Calculated properties

formula, symmetry, system, method, remark, V/N [Å³ per atom], measured
Ni3Cd2Si3P6, I-43m, -, DFT (PBE), -, 17, -
Hf2Zr2S3Se5, P3m1, +1% isotropic strain within the (0001) plane, MACE-MPA-0+D3(BJ) (machine-learned potential), -, 24, -
karrooite (MgTi2O5), Cmcm, -, DFT (PBEsol), -, 11, volume 11.37 Å³/atom (diffraction)
NaAuCl2, P4/mmm, -, revPBE, -, 24, -
Pb2ZrHfO6, Pmm2, "ε_[001] = -1.6%, uniaxial", DFT (PBE), -, 15, -
Ba2ZrTiO6, P4mm, -, MACE-MPA-0 (machine-learned potential), -, 14, -
ordered Hf0.25Ti0.75Si, Pm, -2% isotropic strain within the (001) plane, MACE-MPA-0 (machine-learned potential), -, 15, -
honeycomb sodium iridate, -, -, DFT (PBEsol), -, 11, -
Ga2AlAsSb2, Imm2, -, r2SCAN meta-GGA, -, 27, -
ScGeSe2I, I-4m2, -0.8% isotropic strain within the (001) plane, DFT (PBEsol), -, 29, -
Au2CuSn3, Cm, -1% isotropic strain within the (010) plane, DFT (PBEsol), -, 21, -
ordered In0.5Ga0.5As, Aem2, -, r2SCAN meta-GGA, -, 25, -
CsKO, F-43m, -, MACE-MPA-0 (machine-learned potential), -, 27, -
ZrMoSiGe, Pmmm, -, DFT (PBEsol), -, 16, -
Pt2Al3, P-3m1, external pressure of 4 GPa, DFT (PBE), -, 16, -
AuIn4, Ccce, -, r2SCAN meta-GGA, doubtful, 25, -
cinnabar (mercuric sulfide), -, -, PET-MAD-S 1.6+D3(BJ) (machine-learned potential), -, 24, volume 23.55 Å³/atom (diffraction)
ordered Zr0.125Ti0.875N, P2/m, "ε_[001] = +3.6%, uniaxial", GFN1-xTB (tight binding), -, 9, -
WTiCAl, R3m, -, MACE-MPA-0 (machine-learned potential), -, 14, -
ordered Ge0.2Si0.8C, I-4m2, +2.4% isotropic strain within the (001) plane, DFT-LDA, -, 11, -
AuAg2Bi2, Cmce, at 0.5 GPa, PET-OMAD-S (machine-learned potential), -, 22, -
ordered AlP0.5As0.5, Cm, -, DFT (PBE), -, 22, -
BaPbTi2O6, Amm2, -0.75% isotropic strain within the (001) plane, DFT (PBEsol), -, 12, -
rock-salt SiC, Fm-3m, +2.4% uniaxial strain along [111], PET-OMat-S (machine-learned potential), -, 9, unstrained SiC (R3m): volume 10.36 Å³/atom (diffraction)
AlW3, Fm-3m, -, DFT-LDA, -, 15, -
B1 lanthanum monoantimonide, -, external pressure of 2 GPa, DFT (PBE), -, 34, LaSb (Fm-3m) at ambient pressure: volume 34.35 Å³/atom (diffraction)
NaAgGeS3, P2_1, -, r2SCAN meta-GGA, -, 24, -
V2O3, Pnma, -, DFT (PBE), -, 9, V2O3 (R-3c): volume 9.86 Å³/atom (diffraction)
CaMg, Imma, -, DFT (PBE), -, 32, -
Ti2CN, P4/mmm, -, DFT (PBEsol), -, 10, -
TiSnS4, Cm, -, PBE+D3(BJ), -, 21, -
orthorhombic calcium difluoride, -, -, MACE-MPA-0 (machine-learned potential), -, 13, "CaF2 (Fm-3m): volume 13.59 Å³/atom (298 K, diffraction)"